Simulation summary

rhombohedral GaSTeTl in R3m, two-dimensional (2D) nanosheet, 1 layer
functional: PET-MAD-S 1.6 (machine-learned potential)
remark: doubtful: it includes the strain energy of another functional's geometry
formation energy per atom: -0.28 eV atom⁻¹

rhombohedral Bi₃Se₄ in R3̄m
functional: LDA
formation energy per atom: -0.33 eV atom⁻¹
measured: formation enthalpy = -204.5 kJ/mol (powder, 298 K, EMF of concentration cells)

monoclinic ordered Ga₀.₅Al₀.₅ in Pm
functional: PBEsol
formation energy per atom: 0.02 eV atom⁻¹

rhombohedral IrLi₂O₆Re in R3̄
functional: r2SCAN
remark: doubtful: it includes the strain energy of another functional's geometry
formation energy per atom: -1.64 eV atom⁻¹

α-GeSe
functional: PET-OMat-S (machine-learned potential)
remark: doubtful: it includes the strain energy of another functional's geometry
formation energy per atom: -0.22 eV atom⁻¹
measured: formation enthalpy = -50.3 kJ/mol (298.15 K)

L1₁-ordered CuPt
functional: PET-OMAD-S (machine-learned potential)
formation energy per atom: -0.16 eV atom⁻¹

orthorhombic BrFeMnP in Pmm2
functional: LDA
remark: doubtful: it includes the strain energy of another functional's geometry
formation energy per atom: -0.08 eV atom⁻¹

CdSnO3 in R32
functional: PBE
remark: doubtful: it includes the strain energy of another functional's geometry
formation energy per atom: -1.26 eV atom⁻¹

Al3Ga5As8 in Cm
functional: r2SCAN
formation energy per atom: -0.52 eV atom⁻¹

NaBaIn3P4 in P-43m
functional: PET-MAD-S 1.6 (machine-learned potential)
formation energy per atom: -0.39 eV atom⁻¹

monoclinic Se₄SnTi in P2₁/m, two-dimensional (2D) nanosheet, 1 layer
functional: LDA
remark: doubtful: it includes the strain energy of another functional's geometry
formation energy per atom: -0.63 eV atom⁻¹

K2Au8Sn3Ge in Fmm2
functional: PET-OMAD-S (machine-learned potential)
formation energy per atom: -0.20 eV atom⁻¹

monoclinic LaNb₂O₈Y in C2
functional: r2SCAN
remark: doubtful: it includes the strain energy of another functional's geometry
formation energy per atom: -3.47 eV atom⁻¹

monoclinic ordered Ge₀.₃₇₅Sn₀.₃₇₅Si₀.₂₅ in Cm
functional: r2SCAN
remark: doubtful: it includes the strain energy of another functional's geometry
formation energy per atom: 0.10 eV atom⁻¹

HfSnS4 in C2/m
functional: PBE+D3(BJ)
formation energy per atom: -1.05 eV atom⁻¹

rhombohedral AlGaNP in R3m
functional: LDA
remark: doubtful: it includes the strain energy of another functional's geometry
formation energy per atom: -0.63 eV atom⁻¹

trigonal CHfNZr in P3m1
functional: PBE
formation energy per atom: -1.23 eV atom⁻¹

cubic Li₂Te₄Zn₃ in P4̄3m
functional: SevenNet-0 (machine-learned potential)
formation energy per atom: -0.66 eV atom⁻¹

trigonal ordered Mg₀.₂₅Zn₀.₇₅S in P3m1
functional: PBEsol
formation energy per atom: -0.96 eV atom⁻¹

HfSnGeSiO8 in Pmmm
functional: PBE
remark: doubtful: it includes the strain energy of another functional's geometry
formation energy per atom: -2.11 eV atom⁻¹

orthorhombic CGeSi₂ in Pmc2₁
functional: r2SCAN
remark: doubtful: it includes the strain energy of another functional's geometry
formation energy per atom: 0.17 eV atom⁻¹

monoclinic Ge₇Si₅ in Cm
functional: PBEsol
formation energy per atom: 0.03 eV atom⁻¹

orthorhombic AlAsK₂NaP in Ima2
functional: PET-OMat-S (machine-learned potential)
formation energy per atom: -0.57 eV atom⁻¹

monoclinic C₃Li₂N₃NaO₃ in Cm
functional: MACE-MPA-0 (machine-learned potential)
formation energy per atom: -1.10 eV atom⁻¹